Simulation summary

compound & symmetry & system & experimental value & functional & atomic volume [Å^3/atom] \\
\hline
Co₂MnSc & Fm3̄m & - & - & DFT-PBE & 13 \\
Pb3ZnSi5O14 & P321 & - & - & DFT-HSE06 & 13 \\
CuF₈V & Cmmm & - & - & r2SCAN+U & 12 \\
As₄Au₂K & Fddd & NM calculation & - & DFT-r2SCAN & 27 \\
AgNi₂O₄ & P2/m & - & - & DFT-r2SCAN & 12 \\
La2NiCu3 & Pmm2 & - & - & DFT-r2SCAN & 20 \\
AlHNi₃ & Pm3̄m & - & - & DFT-r2SCAN & 9 \\
AsPd & Fm3̄m & - & - & DFT-r2SCAN & 17 \\
Ni4Zn5Sb4 & P-43m & - & - & DFT-r2SCAN & 17 \\
TlIn3S5 & C2/m & - & volume = 23.56 Å³/atom (diffraction) & r2SCAN+rVV10 & 24 \\
AgCdF₅ & C2/c & - & - & DFT-r2SCAN & 15 \\
Be₅W & F4̄3m & - & - & DFT-r2SCAN & 9 \\
LiCrVTe3 & R-3 & - & - & r2SCAN+rVV10 & 23 \\
PdSSe & C2/m & - & - & r2SCAN+rVV10 & 19 \\
HfPdS₃ & C2/m & - & - & DFT-r2SCAN & 21 \\
EuMo6S8 & R-3 & - & volume = 18.62 Å³/atom (112 K, diffraction) & DFT-PBE & 19 \\
Cu₂IrK₂O₆ & C2/m & - & - & DFT-r2SCAN & 14 \\
GaHSiSr & P3m1 & - & volume = 19.00 Å³/atom (diffraction) & r2SCANh & 19 \\
CaMgSb & I4/mmm & - & - & DFT-r2SCAN & 27 \\
Ba2CeTa2N6 & I4/mmm & - & - & r2SCAN+rVV10 & 16 \\
CoCsF₇Fe & P4/n & - & - & r2SCAN+rVV10 & 15 \\
AlCoLi₄Ni₂O₈ & P1̄ & - & - & DFT-r2SCAN & 8 \\
Li₂MoSn₆ & I4/m & - & - & DFT-r2SCAN & 22 \\
MnNi₂Pt & I4/mmm & - & - & DFT-r2SCAN & 13 \\